First-principles data

## Zn2P2O7 (P-1)
DFT (r2SCAN) results
stiffness matrix element C44: 66.6 GPa
stiffness matrix element C55: 52.7 GPa
stiffness matrix element C66: 81.0 GPa
stiffness matrix element C14: -3.6 GPa
stiffness matrix element C15: 30.8 GPa
stiffness matrix element C16: 14.1 GPa

## EuRhSi3 (I4mm)
DFT (r2SCAN) results
net spin moment: 0.00 μB/atom

## Ni8Sn2Ge (Immm)
DFT (r2SCAN) results
ε_2 at 0.5 eV excluding the intraband (Drude) term: 68
ε_2 at 0.75 eV excluding the intraband (Drude) term: 44
ε_2 at 1 eV excluding the intraband (Drude) term: 36
ε_2 at 1.25 eV excluding the intraband (Drude) term: 27
ε_2 at 1.5 eV excluding the intraband (Drude) term: 22
ε_2 at 2 eV excluding the intraband (Drude) term: 14

## CaAgCl4 (I41md)
r2SCAN+rVV10 results
on-site magnetic moment m_Ag: 0.40 μ_B

## Ru5IrGa6 (Immm)
DFT (r2SCAN) results
ruthenium 4d density of states at the Fermi energy per eV per ruthenium atom: 1.55
iridium 5d density of states at the Fermi energy per eV per iridium atom: 0.72
gallium 4s density of states at the Fermi energy per eV per gallium atom: 0.015
gallium 4p density of states at the Fermi energy per eV per gallium atom: 0.11

## MgGaAlGe (R3m)
DFT (r2SCAN) results
electron occupation of the 4s subshell per germanium atom: 1.4
Ge 4s-band center vs. E_F (occupied states): -8.17 eV
electron occupation of the 4p subshell per germanium atom: 3.2
Ge 4p-band center vs. E_F (occupied states): -2.88 eV

## Sr3Pt4In2 (C2/m)
DFT (r2SCAN) results
ε_2 at 0.5 eV excluding the intraband (Drude) term: 80
ε_2 at 0.75 eV excluding the intraband (Drude) term: 47
ε_2 at 1 eV excluding the intraband (Drude) term: 30
ε_2 at 1.25 eV excluding the intraband (Drude) term: 16
ε_2 at 1.5 eV excluding the intraband (Drude) term: 12
ε_2 at 2 eV excluding the intraband (Drude) term: 8.8

## MgZn2Br6 (C2/c)
r2SCAN+rVV10 shifted to the HSE06 gap results
refractive index at 589 nm nearly parallel to a*: 1.94
n (E ∥ b, λ = 589 nm): 1.95
589 nm refractive index for polarization 10° off the c-axis: 1.95

## IrPdSi2 (Pmc21)
DFT (r2SCAN) results
product of resistivity and electron mean free path along the least favourable axis: 52.7 ×10⁻¹⁶ Ω m²

## χ-phase Hf5Re24
DFT (r2SCAN) results
minimum Re–Re interatomic distance: 2.50 Å
NN Hf–Re separation: 2.77 Å

## K6U5V2O23 (P21/c)
DFT (r2SCAN) results
volume per atom: 16.9 Å3/atom
experimental value: volume = 16.65 Å³/atom (diffraction)

## CaRu2GaC (Cmcm)
DFT (r2SCAN) results
average volume of calcium atoms by Bader partitioning: 12.7 Å3
average volume of ruthenium atoms by Bader partitioning: 18.8 Å3
average volume of gallium atoms by Bader partitioning: 15.1 Å3
average volume of carbon atoms by Bader partitioning: 13.6 Å3

## glaserite-type Na2BaMg(PO4)2 (P-3m1)
DFT (r2SCAN) results
density of states effective mass for electrons: 0.48 m₀
electron effective density of states (Nc) at 300 K: 8.3e+18 cm⁻³
energy offset of the second conduction band from the first: 1.58 eV
effective mass of a hole (m*_h): 4.4 m₀
m*_DOS,h: 11 m₀
VB effective density of states at 300 K: 9.6e+20 cm⁻³

## CaPtAuAl2 (P4/nmm)
DFT (r2SCAN) results
mean net atomic charge of Ca from Bader analysis: 1.45 e
mean net atomic charge of Pt from Bader analysis: -3.26 e
mean net atomic charge of Au from Bader analysis: -1.73 e
mean net atomic charge of Al from Bader analysis: 1.77 e

## GdCo4B4 (P42/nmc)
DFT (r2SCAN) results
E_form: -0.40 eV per atom

## Zr5AgBi3 (P63/mcm)
DFT (r2SCAN) results
electron occupation of the 6p subshell per bismuth atom: 3.5
Bi 6p-band center vs. E_F (occupied states): -3.61 eV

## Sb3Te (Pmm2)
r2SCAN+rVV10 results
principal EFG component V_zz at the Te site: -6.79 ×10²¹ V/m²
η_Q(Te): 0.77

## ordered TiSb0.5P0.5 (R3m)
DFT (r2SCAN) results
solar-weighted absorptance of an optically thick sample: 47 %
luminous transmittance T_lum for a 10 nm thin film: 26 %
width of the hyperbolic frequency range: 0.00 eV
mean imaginary part of the interband dielectric function from 800 to 2500 nm: 38

## Nb2Ru5AlSi2 (P4/mbm)
DFT (r2SCAN) results
electron occupation of the 4d subshell per niobium atom: 4.0
Nb 4d-band center vs. E_F (occupied states): -2.68 eV
electron occupation of the 4d subshell per ruthenium atom: 7.5
Ru 4d-band center vs. E_F (occupied states): -3.02 eV
electron occupation of the 3p subshell per aluminum atom: 2.1
Al 3p-band center vs. E_F (occupied states): -3.52 eV

## PdPt2Zn3 (P4/mmm)
DFT (r2SCAN) results
bulk elastic modulus: 185 GPa

## MgScMoO4 (Imma)
r2SCAN+U results
calculated bandgap: 3.35 eV

## Pd2Au7 (P-31m)
DFT (r2SCAN) results
ε_2 at 3 eV excluding the intraband (Drude) term: 9.1
ε_2 at 5 eV excluding the intraband (Drude) term: 4.9

## Ta3Nb4W4 (C2/m)
DFT (r2SCAN) results
E_form: -0.04 eV per atom

## La2Pd7Al12 (P-6)
DFT (r2SCAN) results
D(E_F): 0.25 per eV per atom

## Ca4Pd3Au (Pmm2)
DFT (r2SCAN) results
mean net atomic charge of Ca from Bader analysis: 1.36 e
mean net atomic charge of Pd from Bader analysis: -1.37 e
mean net atomic charge of Au from Bader analysis: -1.34 e

## LiScVF6 (P42nm)
r2SCAN+U shifted to the HSE06 gap results
ordinary refractive index at 589 nm: 1.52
refractive index along the c axis at 589 nm: 1.56

## BiZnF5 (C2/c)
DFT (r2SCAN) results
density ρ: 5.67 g/cc

## Cs2NaMoF6 (Fm-3m)
r2SCAN+U results
volume per atom: 17.3 Å3/atom

## K3Na(BO3)2 (P-3m1)
DFT (r2SCAN) results
net spin moment: 0.00 μB/atom

## Fe4Ni15Ru (P4/mmm)
DFT (r2SCAN) results
electron occupation of the 3d subshell per iron atom: 6.6
Fe 3d-band center vs. E_F (occupied states): -3.84 eV
electron occupation of the 3d subshell per nickel atom: 8.8
Ni 3d-band center vs. E_F (occupied states): -2.52 eV
electron occupation of the 4d subshell per ruthenium atom: 7.4
Ru 4d-band center vs. E_F (occupied states): -3.42 eV

## YSnSi (Cmcm)
DFT (r2SCAN) results
D(E_F) with spin-orbit interaction: 0.40 per eV per atom

## Cs2AgYI6 (Fm-3m)
r2SCAN+rVV10 results
mean net atomic charge of Cs from Bader analysis: 0.86 e
mean net atomic charge of Ag from Bader analysis: 0.44 e
mean net atomic charge of Y from Bader analysis: 1.95 e
mean net atomic charge of I from Bader analysis: -0.69 e